Simulation summary

Ni3CoPd2Ir2Si4 (space group Fmm2), ordered Fmm2 structure
functional: PBEsol
density of states within about 0.4 eV of the Fermi energy: 0.538 states/eV per atom

CoGeO3 (space group R32)
functional: PBEsol
density of states within about 0.2 eV of the Fermi energy: 0.623 states/eV per atom
spin polarisation near the Fermi level: -98.47 %
Voigt–Reuss–Hill shear modulus: 87.59 GPa
modulus of elasticity (Hill average): 231.2 GPa
second-order elastic constant C11: 337.6 GPa
second-order elastic constant C12: 179.0 GPa

K2NiF4-type Ca2SiO4
functional: MACE-MPA-0 (machine-learned potential)
atomic volume: 10.9 Å³ per atom
experiment: Ca2SiO4 (P21/c): volume = 14.02 Å³/atom (298 K, diffraction)

PtW3 (space group Pm-3n)
functional: PBEsol
atomic volume: 15.5 Å³ per atom

NiIr5 (space group Amm2)
functional: LAK
density of states within about 0.2 eV of the Fermi energy: 1.284 states/eV per atom

FeSi-type AlPt, uniaxial strain ∥ [110]: +0.5%
functional: HSE06
theoretical energy band gap: 0.00 eV
experiment: unstrained AlPt (cubic chiral B20 (FeSi type), P213): band gap = 0 eV (metallic, no gap)

CmPt2 (space group Fd-3m), at 12 GPa
functional: HSE06
density of states within about 0.2 eV of the Fermi energy: 0.292 states/eV per atom
spin polarisation near the Fermi level: 29.41 %
largest single-site spin moment (m_max): 6.906 Bohr magnetons

Cu4MoNb5 (space group P4/mmm)
functional: r2SCAN
density of states within about 0.2 eV of the Fermi energy: 0.745 states/eV per atom

Al2BAs3 (space group Imm2)
functional: PBEsol
unit-cell edge length a: 3.757 Å
lattice constant b: 11.42 Å
c-axis lattice parameter: 5.468 Å
crystal density: 4.099 g/cm^3
nearest-neighbor distance averaged over all atoms: 2.215 Å
smallest first-neighbour distance of arsenic: 2.082 Å

AlAg4Mg3 (space group I4/mmm), fixed Mg3Pd4Al cell
functional: HSE06
density of states within about 0.2 eV of the Fermi energy: 0.189 states/eV per atom

Cu4LiPt7 (space group Pmm2)
functional: SevenNet-0 (machine-learned potential)
remark: without LO-TO splitting
top zone-centre optical mode: 375 cm-1

Ca2NiN2 (space group C2/m), +0.5% uniaxial strain along [010]
functional: optB88-vdW
density of states within about 0.2 eV of the Fermi energy: 0.380 states/eV per atom

parawollastonite-type CdSiO3, uniaxial strain ∥ [010]: +2%
functional: PBEsol
remark: doubtful
directionally averaged hole effective mass (harmonic mean): 2.975 mₑ

BaAl2Ga2O7 (space group P63/m), at 4.5 GPa
functional: PBEsol
atomic volume: 11.9 Å³ per atom

Ti5Zn3 (space group Cmmm)
functional: PET-OMAD-S (machine-learned potential)
atomic volume: 15.2 Å³ per atom

CrBiI6 (space group C2)
functional: r²SCAN+rVV10
atomic volume: 39.1 Å³ per atom